| Compound | Symmetry | Case | Functional | Remark | Result | measured |
|---|---|---|---|---|---|---|
| In₄ZnAs₄S | R3m | - | r2SCAN | doubtful: the gap is so narrow that the bands may be inverted | orientationally averaged effective hole mass (harmonic average) 0.061 m_0 | - |
| La₄O₂TeS₃ | Cm | - | PBEsol | - | electron band mass 0.53 m_0 | - |
| Al₃InAs₂Sb₂ | R3m | at 6 gigapascals | HSE06 | - | theoretical minimum direct band gap 1.434 eV | - |
| Ga₃InP₂Sb₂ | C2 | - | PBEsol+D3(BJ) | doubtful: it includes the strain energy of another functional's geometry | E_form -0.15 eV atom⁻¹ | - |
| intermetallic CaMgLaGa | F4̄3m | - | PET-OMat-S (machine-learned potential) | - | atomic volume 27.9 A^3/atom | - |
| Ti₂ReB₂ (titanium rhenium boride) | P4/mbm | - | PBEsol | - | atomic volume 10.9 A^3/atom | volume 11.09 Å³/atom (diffraction) |
| intermetallic ScTiZn | P4/nmm | - | PBEsol | without LO-TO splitting | highest-frequency Γ mode without LO–TO splitting 290 cm-1 | - |
| intermetallic NbPt₂ | Immm | - | PBEsol | - | DOS within ~0.2 eV of EF 0.531 states/eV per atom; mean Fermi speed 6.276 10⁵ m/s | - |